Simulation summary

Within r²SCAN, Nb5Ru in No. 65 is found to have an atomic volume of 17 Å^3/atom.

Within BEEF-vdW, vysotskite (palladium sulfide) ([100] axis strained uniaxially by +1.2%) is found to have an atomic volume of 18 Å^3/atom. In the lab, unstrained PdS (P42/m) shows a volume of 17.07 Å³/atom (diffraction).